Calculated properties

r2SCAN+D4 predicts that K2MgH3F (Immm) (at 6 GPa) has a static k value of 5.7.

vdW-DF3-opt1 gives Ba2C3 (Pnnm) an average volume per atom of 22.9 A^3/atom.

r2SCAN+SOC gives B1 indium nitride an average volume per atom of 12.6 A^3/atom. Measurements on InN (P63mc) find a volume of 15.39 Å³/atom (diffraction).

TASK predicts that CuAu3 (Pm-3m) (-4.5% uniaxial strain along [111]) has a calculated band-gap energy of 0.00 eV. In experiments on unstrained CuAu3 (ordered L1_2, Pm-3m), the band gap is 0 eV (metallic, no gap).

WC predicts that PdPtRhZr (Pmmm) has a density of states N(E) averaged over approximately E_F ± 0.2 eV of 0.775 states/eV per atom and a Fermi-surface average of v_F of 3.313 10⁵ m/s.

MS-B86bl gives LaTi2PdIr (I4mm) an average volume per atom of 20.3 A^3/atom.

GGA-PBEsol predicts that Ta3Pb (Cmcm) has a mass density of 16.53 g/cm3, a mean nearest-neighbour distance of 2.786 Å, a lattice parameter a of 6.364 Å, a unit-cell parameter b of 9.862 Å, a c of 4.801 Å and a ⟨d⟩ from the Ta site to its 10 NNs of 2.952 Å.

GW (G₀W₀@r2SCAN) gives CaSrSb2O4Cl2 (Amm2) a calculated direct band gap of 5.008 eV.

GGA-PBEsol predicts that Zn3Hg2Cd3S8 (P3m1) (at 3 GPa) has an average volume per atom of 21.8 A^3/atom.

TM predicts that RhCsTe2 (R-3m) has an average volume per atom of 30.2 A^3/atom.

GGA-PBEsol gives Pd2Ca (Imma) a density of states N(E) averaged over approximately E_F ± 0.2 eV of 0.562 states/eV per atom.

HSE gives MgCs2H4 (I4/mmm) a calculated direct band gap of 4.248 eV.

LDA predicts that SnGaAgSe4 (I-4) has a formation energy from the elements of -0.36 eV per atom.

r²SCAN predicts that AlNi6Ta (P4/mmm) has an average volume per atom of 11.5 A^3/atom.

HSE predicts that Cr3Ta4 (P6/mmm) (+3.6% uniaxial strain along [0001], other dimensions held) (remark: without LO-TO splitting) has a highest phonon wavenumber at q = 0 (without LO–TO splitting) of 303 cm^-1.

SevenNet-0 (machine-learned potential) gives Ge5Si2C (P3m1) (+1.5% uniaxial strain along [11-20]) an average volume per atom of 19.5 A^3/atom.

r²SCAN gives MgNaCsO2 (C2/c) a formation energy from the elements of -1.91 eV per atom.

WC predicts that MnGe4SSe4 (R3m) (remark: not the ground state) has a calculated band-gap energy of 0.21 eV.

PET-MAD-S 1.6 (machine-learned potential) predicts that Ga2Se2Te (I4_1md) (-4.5% biaxial strain in the (110) plane) has a lowest ω_opt(Γ) (< 0 if imaginary) of 48.26 cm^-1.

r²SCAN predicts that Cr5Ti (C2/m) (-2.4% biaxial strain in the (010) plane, other dimensions held) has a lowest ω_opt(Γ) (< 0 if imaginary) of 233.5 cm^-1.

optB86b-vdW predicts that Al4Au3Pt3Ca2 (Cmmm) has an average volume per atom of 18.5 A^3/atom.

LDA gives CsKLi4AsP (Pmm2) a conduction-band effective mass of 0.27 m₀.

r²SCAN predicts that GaCaH5 (F-43m) has a lowest ω_opt(Γ) (< 0 if imaginary) of -107.0 cm^-1.

r²SCAN predicts that ordered Sc0.75In0.25N (Pmmm) (+2.4% biaxial strain in the (010) plane, other dimensions held) has a lowest ω_opt(Γ) (< 0 if imaginary) of 109.2 cm^-1.